DFT results

Task: estimate the GGA-PBEsol result for a platinum dopant on an iron site (site 2 of 4) in tetragonal MnFe4PdNi4 [P4mm] (12.5% Pt).
Answer: a 2.562 angstrom, c 17.79 angstrom, mean distance between the dopant and its 12 nearest neighbours 2.567 angstrom and ΔV/V (per-atom volumes) 2.300 %

Task: estimate the r²SCAN result for an aluminum dopant on a tin site in tetragonal Mg6GaSn [P4/mmm] (1 in 8).
Answer: a 4.383 angstrom, c 8.761 angstrom, mean distance between the dopant and its 12 nearest neighbours 3.089 angstrom and ΔV/V (per-atom volumes) -0.405 %

Measurements on SnI2 (C2/m) find a = 14.17, b = 4.535 Å (X-ray diffraction, on the paper's own axes) and a density of 5.28 g/cm³ (298 K).
Q: What does r²SCAN+rVV10 give for monoclinic SnI2 [C2/m]?
A: The a is 14.23 angstrom, the lattice constant b is 4.447 angstrom, the c is 10.92 angstrom, the mass density is 5.376 g/cc, the mean nearest-neighbor separation is 3.095 angstrom and the lattice parameter β (conventional cell) is 92.15 °.

Task: estimate the r²SCAN result for tetragonal ordered Mg0.25Cd0.75S [P-4m2].
Answer: a 4.124 angstrom and c 11.62 angstrom

Task: estimate the r²SCAN result for a titanium dopant on an yttrium site (site 2 of 2) in rhombohedral CaY2ZrO6 [R3] (1 in 8).
Answer: a 5.687 angstrom, c 14.75 angstrom, mean distance between the dopant and its 6 nearest neighbours 2.121 angstrom and ΔV/V (per-atom volumes) -2.020 %

Q: What does r²SCAN give for monoclinic ordered SrNiSn0.5Si1.5 [Cm]?
A: The a is 8.831 angstrom, the lattice constant b is 8.337 angstrom, the c is 8.858 angstrom, the mass density is 5.211 g/cc, the mean nearest-neighbor separation is 2.573 angstrom and the lattice parameter β (conventional cell) is 104.4 °.

Task: estimate the r²SCAN+D3(BJ) result for Cl substituting for S (site 1 of 5) in Sn3Pt2S10 [C2/m] (1 in 30).
Answer: a 13.23 angstrom, lattice constant b 3.621 angstrom, c 13.63 angstrom, mean distance between the dopant and its 3 nearest neighbours 2.738 angstrom and ΔV/V (per-atom volumes) -0.332 %

Task: estimate the r²SCAN result for a manganese dopant on a nickel site in tetragonal PtNiCu2 [I4/mmm] (1 in 8) (remark: doubtful).
Answer: a 3.675 angstrom, c 7.331 angstrom, mean distance between the dopant and its 12 nearest neighbours 2.621 angstrom and ΔV/V (per-atom volumes) 1.148 %

Task: estimate the r²SCAN result for a phosphorus dopant on a selenium site (site 4 of 4) in monoclinic ordered Sn0.25Ge0.75Se2 [C2] (1 in 24).
Answer: a 8.431 angstrom, lattice constant b 9.785 angstrom, c 8.451 angstrom, mean distance between the dopant and its 2 nearest neighbours 2.426 angstrom and ΔV/V (per-atom volumes) -1.031 %

Task: estimate the GGA-PBEsol result for Y6AuSe5 [C2/m].
Answer: a 7.008 angstrom, lattice constant b 12.14 angstrom, c 7.003 angstrom, mass density 6.651 g/cc, mean nearest-neighbor separation 2.852 angstrom and lattice parameter β (conventional cell) 109.5 °

Q: What does r²SCAN give for rhombohedral Sc4PdNi2Cu [R-3m]?
A: The a is 4.536 angstrom and the c is 22.24 angstrom.

Task: estimate the r²SCAN+D3(BJ) result for rhombohedral PtSSe [R-3m].
Answer: a 3.623 angstrom and c 32.06 angstrom